According to GGA-PBE, ordered Sn<sub>0.5</sub>Ge<sub>0.5</sub> (P6<sub>3</sub>mc) has a D<sub>calc</sub> of 5.331 g cm⁻³, a mean distance to the closest neighbouring atom of 2.681 Å, a unit cell dimension a of 4.374 Å, a c-axis lattice parameter of 7.196 Å and an average Sn-site bond length (4 nearest neighbors) of 2.685 Å. According to GGA-PBEsol, KCl has a D<sub>calc</sub> of 2.030 g cm⁻³, a mean distance to the closest neighbouring atom of 3.124 Å, a unit cell dimension a of 6.248 Å and an average K-site bond length (6 nearest neighbors) of 3.124 Å. Experiment gives it a density of 1.98 g/cm³ (cubic, 298 K) and a = 6.29 Å (298 K).